compound & symmetry & theory & result & measured \\
\hline
CaGa$_{2}$SiO$_{6}$ & C2 & r²SCAN & E$_{f}$ -2.68 eV/atom & - \\
KZr$_{3}$AsS$_{4}$ & Pmma & r2SCAN+rVV10 & volume 24.7 Å^3/atom & - \\
CsAuP & Cmce & r2SCAN+rVV10 & theoretical density 6.64 g cm⁻³; formation energy ΔE$_{cp}$ relative to the most competing phases -34 meV per atom; cohesive energy E$_{c}$ 3.30 eV/atom & - \\
Na$_{5}$As$_{2}$H & I4$_{1}$md & HSE & calculated bandgap energy 1.12 eV & - \\
CaNbO$_{3}$ & Imma & r²SCAN & E$_{f}$ -3.04 eV/atom & - \\
alpha-GeSe & Pnma & vdW-DF-cx & volume 22.4 Å^3/atom & volume 22.91 Å³/atom (diffraction) \\
Y$_{3}$Rh$_{2}$Ge$_{3}$ & Cmcm & GGA-PBEsol & minimum plasma energy ħω_p over all directions 2.11 eV; free-carrier plasma frequency along the direction where it is highest 3.67 eV; v$_{F}$ (rms) 3.70 10⁵ m/s; resistivity scaling figure of merit ρ$_{0}$ × λ 25.0 10⁻¹⁶ Ω m²; product of bulk resistivity and mean free path along the most favourable axis 17.2 10⁻¹⁶ Ω m²; (ρλ)_max (worst axis) 36.7 10⁻¹⁶ Ω m² & - \\
Zr$_{2}$InC MAX phase & - & r2SCAN+rVV10 & energy width of the hyperbolic regime 0.00 eV; chroma in the L*a*b* color space 4; L* value 76; redness (a*) -3; b* (yellowness/blueness) 3; minimum ħω_p over polarizations 1.81 eV & - \\
Th3Al3Si & Imm2 & r²SCAN & E$_{f}$ -0.52 eV/atom & - \\
CaWN$_{3}$ & C2/m & r²SCAN & E$_{f}$ -0.80 eV/atom & - \\
Ga2HfS4Cl2 & P-3m1 & r2SCAN+rVV10 & volume 23.2 Å^3/atom & - \\
ZnTi$_{3}$Nb$_{2}$O$_{12}$ & Cmmm & r2SCAN with independent particles and HSE06's gap, at 589 nm & Δn at 589 nm (for hν < direct E$_{g}$) 0.253; refractive index n at 589 nm (below the direct band gap) 2.51 & - \\
BaCN$_{2}$ (barium cyanamide) & R$\bar{3}$m & GGA-PBEsol & volume 15.8 Å^3/atom & - \\
RbTaCl$_{6}$ & F$\bar{4}$3m & r2SCAN+rVV10 & volume 30.1 Å^3/atom & - \\
YAuSi & P6$_{3}$mc & GGA-PBE & theoretical density 8.37 g cm⁻³; formation energy ΔE$_{cp}$ relative to the most competing phases -71 meV per atom; cohesive energy E$_{c}$ 4.78 eV/atom; density of states at the Fermi level 0.45 per eV per atom & - \\
CsSbSe$_{2}$ & Cm & r²SCAN & theoretical density 4.36 g cm⁻³; formation energy ΔE$_{cp}$ relative to the most competing phases 78 meV per atom; cohesive energy E$_{c}$ 2.84 eV/atom & CsSbSe2 (P21/c): density 4.92 g/cm³ (direct density measurement) \\